Simulation summary

According to GGA-PBEsol, InGaAsSb in No. 25 (biaxially strained by -1.5% in the (001) plane) has an average volume per atom of 28 Å³ per atom.

Experimentally, TiO2 (P42/mnm) has a volume of 10.39 Å³/atom (diffraction). According to GGA-PBEsol, bronze-phase titania has an average volume per atom of 12 Å³ per atom.

According to SCAN, Li₆SbBi in No. 166 (biaxially strained by -0.5% in the (0001) plane) has an average volume per atom of 18 Å³ per atom.

At the WC level, Mg3ZnO4 in Pmmm (-1% uniaxial strain along [100]) shows an average volume per atom of 10 Å³ per atom.

According to GGA-PBEsol, CoAuCu in P3m1 has an average volume per atom of 13 Å³ per atom.

According to PET-OMAD-S (machine-learned potential), Pb₂Sn₂SeSTe₂ in No. 6 has an average volume per atom of 29 Å³ per atom.

According to PET-OMat-S (machine-learned potential), CoPdSi₂ in No. 4 (biaxially strained by -0.8% in the (001) plane) has an average volume per atom of 13 Å³ per atom.

According to GGA-PBEsol, ordered Ga₀.₅Al₁.₅O₃ in No. 148 (ordering with R3̄ symmetry, 12% of pairs unlike) has an average volume per atom of 9 Å³ per atom.

At the PBE+D3(BJ) level, HfVS₄ in No. 164 shows an average volume per atom of 19 Å³ per atom.

According to GGA-PBEsol, Nb₃ZrO₈ in No. 121 (biaxially strained by +1.5% in the (110) plane) (remark: doubtful: the cells may differ in a second way, such as a distortion that only some of them made, so their differences needn't come from the stated change) has an average volume per atom of 11 Å³ per atom.

According to SevenNet-0+D3(BJ) (machine-learned potential), CaBaHfZrO₆ in No. 6 (+1% axial strain in the [100] direction) has an average volume per atom of 14 Å³ per atom.

Experiment gives GeTe (Fm-3m) a volume of 27.16 Å³/atom (diffraction). At the LDA level, rhombohedral germanium monotelluride shows an average volume per atom of 26 Å³ per atom.

At the rev-vdW-DF2 level, CuBiNH in R3m shows an average volume per atom of 14 Å³ per atom.

According to PET-MAD-S 1.6 (machine-learned potential), LiAgTaNbO₆ in No. 146 (-1% axial strain in the [11̄00] direction) has an average volume per atom of 11 Å³ per atom.

At the GGA-PBEsol level, In₂B₂PAs₃ in No. 25 shows an average volume per atom of 19 Å³ per atom.

Experiment gives CaCN2 (R-3m) a volume of 14.54 Å³/atom (diffraction). At the PET-OMAD-S (machine-learned potential) level, calcium carbodiimide (CaCN₂) in No. 166 shows an average volume per atom of 14 Å³ per atom.